We ran r2SCAN+rVV10 on trigonal AlP4Ti3 (space group P3m1) and found that its volume is 16.5 Å³/atom.
When monoclinic MoO5V2 (space group C2/c) is calculated with r2SCAN+U, the volume is 10.7 Å³/atom.
Measurements on CsNiF3 (P63/mmc) find a volume of 17.60 Å³/atom (diffraction). When hexagonal CsNiF3 (space group P63/mmc) is calculated with r2SCAN, the volume is 17.5 Å³/atom.
When monoclinic S5Sn3 (space group Cc) is calculated with r2SCAN+rVV10, the volume is 27.5 Å³/atom.
We ran r2SCAN on rhombohedral Al3C2N (space group R-3m) and found that its volume is 11.2 Å³/atom.
When RbBa2BiTe (space group Pnma) is calculated with r2SCAN+rVV10, the volume is 45.1 Å³/atom.
We ran r2SCAN on orthorhombic Be12O21Sb4 (space group Cmc2_1) and found that its volume is 9.2 Å³/atom.
When hexagonal GaNbO2 (space group P6_3/mmc) is calculated with r2SCAN, the volume is 12.2 Å³/atom.